DFT results

ordered Rb0.5Li0.5Cl (space group P4/nmm) | DFT-HSE06 | a-axis length 4.784 angstrom | c 9.266 angstrom
CsK$_2$O$_8$P$_2$Sc (space group P$\bar{3}$m1) | DFT-r2SCAN | a-axis length 5.508 angstrom | c 7.860 angstrom [lab value: a = 5.484, c = 7.916 Å (293 K, diffraction)]
CaY2HfAs4 (space group P2/m), Ta substituting for Hf, 1 in 4 | DFT-r2SCAN | a-axis length 6.946 angstrom | b lattice parameter 4.031 angstrom | c 7.040 angstrom | mean dopant–neighbour distance over the 6 closest atoms 2.711 angstrom | change in average atomic volume -0.959 %
AlGa$_9$Mg$_2$ (space group P4/mmm) | DFT-r2SCAN | a-axis length 4.088 angstrom | c 12.57 angstrom